How well do first-principles methods describe Fe2VSn (Fm-3m)?

### Volume
| source | value | notes |
|---|---|---|
| DFT (r2SCAN) | 13.76 Å³/atom | calculated |
| DFT-PBEsol | 13 Å³/atom | calculated |
| PBE0 | 14.19 Å³/atom | calculated |
| DFT (LDA) | 12.55 Å³/atom | calculated |
| LAK | 15.86 Å³/atom | calculated |
| r2SCAN+D4 | 13.63 Å³/atom | calculated |
| AM05 | 12.93 Å³/atom | calculated |
| r2SCAN+rVV10 | 13.6 Å³/atom | calculated |
| revPBE+D3 | 12.98 Å³/atom | calculated |
| hybrid DFT (HSE06) | 14.25 Å³/atom | calculated |
| vdW-DF3-opt2 | 13.25 Å³/atom | calculated |
| optB88-vdW | 13.51 Å³/atom | calculated |
| r2SCAN+D3 | 13.52 Å³/atom | calculated |
| DFT-PBE | 13.62 Å³/atom | calculated |
| lab | 13.23 Å³/atom | diffraction |

### Lattice constant a
| source | value | notes |
|---|---|---|
| BEEF-vdW | 6.053 Å | calculated |
| DFT (LDA) | 5.855 Å | calculated |
| PBE+D3 | 5.946 Å | calculated |
| r2SCANh | 6.074 Å | calculated |
| revPBE | 6.061 Å | calculated |
| DFT-PBEsol | 5.925 Å | calculated |
| optB88-vdW | 6.002 Å | calculated |
| PBE0 | 6.101 Å | calculated |
| DFT (r2SCAN) | 6.04 Å | calculated |
| BLYP | 6.111 Å | calculated |
| r2SCAN+D4 | 6.019 Å | calculated |
| hybrid DFT (HSE06) | 6.109 Å | calculated |
| RPBE | 6.078 Å | calculated |
| DFT-PBE | 6.017 Å | calculated |
| lab | 5.959 Å | diffraction |